Q: What does r2SCAN meta-GGA give for Ca3Ni8In in R3m (P = 15 GPa)?
A: The a is 4.807 Å, the c-axis lattice parameter is 23.67 Å, the crystal density is 7.411 g/cm³, the average nearest-neighbor distance ⟨d_NN⟩ is 2.521 Å, the minimum first-shell distance around Ni is 2.369 Å and the longest center-to-vertex distance in the Ni coordination polyhedron is 2.438 Å.

Q: What does r2SCAN meta-GGA give for strontium orthogermanate in Fddd (+0.8% [100] uniaxial strain)?
A: The a is 6.640 Å, the unit cell dimension b is 10.46 Å, the c-axis lattice parameter is 13.05 Å, the crystal density is 4.572 g/cm³, the average nearest-neighbor distance ⟨d_NN⟩ is 1.975 Å and the minimum first-shell distance around O is 1.772 Å.

Q: What does r2SCAN meta-GGA give for HfCuIr2Co2Al2 in P-4m2 (+1.5% biaxial strain in the (001) plane)?
A: The a is 4.282 Å, the c-axis lattice parameter is 5.912 Å, the crystal density is 12.23 g/cm³, the average nearest-neighbor distance ⟨d_NN⟩ is 2.580 Å, the minimum first-shell distance around Ir is 2.568 Å and the longest center-to-vertex distance in the Ir coordination polyhedron is 3.097 Å.

Q: What does r2SCAN+D3(BJ) give for C3H3IN2O3 in P21/m?
A: The a is 6.956 Å, the unit cell dimension b is 6.494 Å, the c-axis lattice parameter is 7.194 Å, the crystal density is 2.590 g/cm³, the average nearest-neighbor distance ⟨d_NN⟩ is 1.288 Å and the interaxial angle β in the conventional cell is 107.3 °.

In experiments on MnO3Cl (Cmc21), a = 7.154, b = 10.083, c = 5.009 Å (single crystal, single-crystal X-ray diffraction, on the paper's own axes).
Q: What does HSE06+D3 give for MnO3Cl in Cmc21 (P = 6 GPa)?
A: The a is 6.454 Å, the unit cell dimension b is 9.541 Å, the c-axis lattice parameter is 4.592 Å, the crystal density is 3.251 g/cm³, the average nearest-neighbor distance ⟨d_NN⟩ is 1.650 Å and the minimum first-shell distance around Cl is 2.049 Å.

As measured, Fe3Al (Fm-3m) has a = 5.78 Å (DO3, quoted for 25-35 at.% Al) and a density of 6.72 g/cm³ (DO3, listed for Cr-containing Fe3Al (about 5% Cr, minor Mo, Nb, Zr, B)).
Task: estimate the DFT (PBEsol) result for Fe3Al in Fm-3m.
Answer: a 5.662 Å, crystal density 7.119 g/cm³, average nearest-neighbor distance ⟨d_NN⟩ 2.452 Å, minimum first-shell distance around Al 2.452 Å and longest center-to-vertex distance in the Al coordination polyhedron 2.452 Å

Task: estimate the r2SCAN meta-GGA result for Sr2NiAuAl4 in Amm2.
Answer: a 7.316 Å, unit cell dimension b 4.167 Å, c-axis lattice parameter 11.59 Å, crystal density 5.066 g/cm³, average nearest-neighbor distance ⟨d_NN⟩ 2.644 Å and minimum first-shell distance around Al 2.434 Å

When C40H60N2O6 (P-1) is measured, a = 5.097, b = 10.746, c = 16.604 Å (single crystal, 120 K, single-crystal X-ray diffraction, on the paper's own axes).
Q: What does rVV10 give for C40H60N2O6 in P-1 (remark: doubtful)?
A: The a is 4.962 Å.

Q: What does r2SCAN meta-GGA give for Hf3Te4 in C2/m (P = 4.5 GPa)?
A: The a is 14.74 Å, the unit cell dimension b is 3.813 Å, the c-axis lattice parameter is 7.125 Å, the crystal density is 9.884 g/cm³, the average nearest-neighbor distance ⟨d_NN⟩ is 2.837 Å and the mean first-shell distance ⟨R⟩ for the Hf site is 3.014 Å.

Task: estimate the r2SCAN meta-GGA result for Ag3HfF7 in Cm (-2.4% [100] uniaxial strain).
Answer: a 7.530 Å, unit cell dimension b 7.665 Å, c-axis lattice parameter 6.186 Å, crystal density 6.732 g/cm³, average nearest-neighbor distance ⟨d_NN⟩ 2.125 Å and minimum first-shell distance around Ag 2.260 Å

Q: What does r2SCAN meta-GGA give for K2TaNbO6 in Cm (-1% [001] uniaxial strain)?
A: The a is 5.699 Å, the unit cell dimension b is 5.684 Å, the c-axis lattice parameter is 7.917 Å, the crystal density is 5.803 g/cm³, the average nearest-neighbor distance ⟨d_NN⟩ is 2.090 Å and the minimum first-shell distance around O is 1.879 Å.

Experiment gives C10H6F6N2O2 (P-1) a = 5.09, b = 5.416, c = 10.141 Å (single crystal, 294 K, single-crystal diffraction, on the paper's own axes).
Task: estimate the r2SCAN+D3(BJ) result for C10H6F6N2O2 in P-1.
Answer: a 5.082 Å, unit cell dimension b 5.169 Å, c-axis lattice parameter 9.762 Å, crystal density 1.952 g/cm³, average nearest-neighbor distance ⟨d_NN⟩ 1.196 Å and minimum first-shell distance around C 1.077 Å

Measurements on unstrained PtSe2 (CdI2 type (C6), P-3m1) find a = 3.72, c = 5.06 Å. Measurements on unstrained PtSe2 (P-3m1) find a density of 9.53 g/cm³.
Task: estimate the r2SCAN+D3(BJ) result for 1T-PtSe2 in P-3m1 (+0.5% uniaxial strain along [11-20]).
Answer: a 3.734 Å, c-axis lattice parameter 5.178 Å, crystal density 9.347 g/cm³, average nearest-neighbor distance ⟨d_NN⟩ 2.513 Å, minimum first-shell distance around Se 2.513 Å and longest center-to-vertex distance in the Se coordination polyhedron 2.517 Å

In experiments on Lu2BiO2 (ThCr2Si2 type, I4/mmm) at ambient pressure, a = 3.808, c = 13.059 Å (polycrystal, near-ideal composition, nominal Lu2O1.6Bi1.4, powder XRD Rietveld).
Q: What does r2SCAN meta-GGA give for Lu2BiO2 in I4/mmm (P = 8 GPa)?
A: The a is 3.715 Å, the c-axis lattice parameter is 12.72 Å, the crystal density is 11.18 g/cm³, the average nearest-neighbor distance ⟨d_NN⟩ is 2.395 Å, the minimum first-shell distance around O is 2.155 Å and the longest center-to-vertex distance in the O coordination polyhedron is 2.155 Å.

Q: What does r2SCAN meta-GGA give for LaAuTiO4 in P4/nmm (P = 9 GPa)?
A: The a is 3.615 Å, the c-axis lattice parameter is 13.58 Å, the crystal density is 8.374 g/cm³, the average nearest-neighbor distance ⟨d_NN⟩ is 2.071 Å and the mean first-shell distance ⟨R⟩ for the Au site is 2.347 Å.

Q: What does r2SCAN meta-GGA give for Mg5Zn in Amm2 (ε_biax = +2% in the (100) plane)?
A: The a is 4.917 Å, the unit cell dimension b is 3.233 Å, the c-axis lattice parameter is 16.18 Å, the crystal density is 2.413 g/cm³, the average nearest-neighbor distance ⟨d_NN⟩ is 3.044 Å and the minimum first-shell distance around Mg is 3.020 Å.

Task: estimate the r2SCAN meta-GGA result for Cr2MoCo5 in Cmmm.
Answer: a 7.079 Å, unit cell dimension b 7.143 Å, c-axis lattice parameter 3.471 Å, crystal density 9.358 g/cm³ and average nearest-neighbor distance ⟨d_NN⟩ 2.424 Å

Task: estimate the r2SCAN meta-GGA result for HgZn2Cd2STe4 in P1.
Answer: a 7.621 Å, unit cell dimension b 7.663 Å, c-axis lattice parameter 11.65 Å, crystal density 6.014 g/cm³ and average nearest-neighbor distance ⟨d_NN⟩ 2.584 Å

Task: estimate the r2SCAN meta-GGA result for Si5CSn4 in R3m (P = 1.5 GPa).
Answer: a 4.012 Å, c-axis lattice parameter 49.58 Å, crystal density 4.521 g/cm³, average nearest-neighbor distance ⟨d_NN⟩ 2.393 Å, minimum first-shell distance around C 2.203 Å and longest center-to-vertex distance in the C coordination polyhedron 2.396 Å

Q: What does r2SCAN meta-GGA give for KBaTa2O6 in Fm-3m?
A: The a is 8.094 Å, the crystal density is 7.946 g/cm³ and the average nearest-neighbor distance ⟨d_NN⟩ is 2.191 Å.

Task: estimate the r2SCAN meta-GGA result for TiSb3P in Pm (+2% [010] uniaxial strain).
Answer: a 6.100 Å, unit cell dimension b 3.333 Å, c-axis lattice parameter 6.497 Å, crystal density 6.080 g/cm³, average nearest-neighbor distance ⟨d_NN⟩ 2.659 Å and minimum first-shell distance around P 2.451 Å

Q: What does r2SCAN meta-GGA give for Sr3RuFe2O9 in P-3m1 (+1% biaxial strain in the (11-20) plane)?
A: The a is 5.532 Å, the c-axis lattice parameter is 6.819 Å, the crystal density is 5.738 g/cm³, the average nearest-neighbor distance ⟨d_NN⟩ is 2.102 Å, the minimum first-shell distance around Sr is 2.733 Å and the longest center-to-vertex distance in the Sr coordination polyhedron is 2.802 Å.

Q: What does r2SCAN meta-GGA give for Sn4Si7C in P3m1?
A: The a is 4.026 Å, the c-axis lattice parameter is 19.86 Å, the crystal density is 4.071 g/cm³ and the average nearest-neighbor distance ⟨d_NN⟩ is 2.390 Å.

As measured, C2H9N11O8 (C2/c) has a = 11.892, b = 8.131, c = 13.038 Å (295 K, X-ray diffraction, on the paper's own axes).
Task: estimate the r2SCAN+D3(BJ) result for C2H9N11O8 in C2/c (P = 1 GPa).
Answer: a 11.44 Å, unit cell dimension b 8.074 Å, crystal density 2.021 g/cm³, average nearest-neighbor distance ⟨d_NN⟩ 1.142 Å, minimum first-shell distance around C 1.310 Å and longest center-to-vertex distance in the C coordination polyhedron 1.368 Å

In the lab, C4N5S3 (P-1) shows a = 4.446, b = 8.407, c = 9.671 Å (single crystal, 293 K, single-crystal X-ray diffraction, on the paper's own axes).
Task: estimate the r2SCAN+D3(BJ) result for C4N5S3 in P-1 (P = 2 GPa).
Answer: a 4.016 Å, unit cell dimension b 8.182 Å, c-axis lattice parameter 9.624 Å, crystal density 2.399 g/cm³, average nearest-neighbor distance ⟨d_NN⟩ 1.426 Å and minimum first-shell distance around S 1.616 Å

As measured, Mn2CoAl (F-43m) has a = 5.839 Å (inverse Heusler, arc-melted).
Q: What does DFT (PBEsol) give for inverse Heusler Mn2CoAl (remark: doubtful)?
A: The a is 5.646 Å, the crystal density is 7.227 g/cm³ and the average nearest-neighbor distance ⟨d_NN⟩ is 2.445 Å.

Experimentally, CCl3F3Si (C2/m) has a = 11.644, b = 9.383, c = 6.227 Å (single crystal, single-crystal X-ray diffraction, on the paper's own axes).
Task: estimate the HSE06+D3 result for CCl3F3Si in C2/m.
Answer: a 11.88 Å, unit cell dimension b 9.357 Å, c-axis lattice parameter 6.330 Å, crystal density 1.923 g/cm³, average nearest-neighbor distance ⟨d_NN⟩ 1.669 Å and interaxial angle β in the conventional cell 92.84 °

Experimentally, C14H8ClNO2 (P212121) has a = 6.819, b = 7.706, c = 21.749 Å (294 K, diffraction, on the paper's own axes).
Q: What does r2SCAN+D3(BJ) give for C14H8ClNO2 in P212121 (at 3 GPa)?
A: The a is 6.588 Å, the unit cell dimension b is 6.752 Å, the c-axis lattice parameter is 20.89 Å, the crystal density is 1.842 g/cm³, the average nearest-neighbor distance ⟨d_NN⟩ is 1.182 Å and the minimum first-shell distance around Cl is 1.724 Å.

Task: estimate the r2SCAN+rVV10 result for Zr4NiPd3Bi4 in Fmm2.
Answer: a 6.538 Å, unit cell dimension b 8.460 Å, c-axis lattice parameter 20.57 Å, crystal density 9.218 g/cm³ and average nearest-neighbor distance ⟨d_NN⟩ 2.710 Å

Task: estimate the HSE06+D3 result for MoCl6 in P-31m (P = 1 GPa).
Answer: a 6.003 Å, c-axis lattice parameter 5.515 Å, crystal density 2.978 g/cm³, average nearest-neighbor distance ⟨d_NN⟩ 2.272 Å, minimum first-shell distance around Cl 2.272 Å and longest center-to-vertex distance in the Cl coordination polyhedron 2.272 Å

Q: What does HSE06 hybrid DFT give for Sr2HfPtO6 in C2/m (P = 10 GPa)?
A: The a is 9.641 Å, the unit cell dimension b is 5.543 Å, the c-axis lattice parameter is 5.628 Å, the crystal density is 8.752 g/cm³, the average nearest-neighbor distance ⟨d_NN⟩ is 2.076 Å and the minimum first-shell distance around Sr is 2.478 Å.

Q: What does r2SCAN meta-GGA give for Cd5SeTe4 in I-4?
A: The a is 10.23 Å, the c-axis lattice parameter is 6.472 Å, the crystal density is 5.642 g/cm³, the average nearest-neighbor distance ⟨d_NN⟩ is 2.754 Å, the minimum first-shell distance around Cd is 2.678 Å and the longest center-to-vertex distance in the Cd coordination polyhedron is 2.842 Å.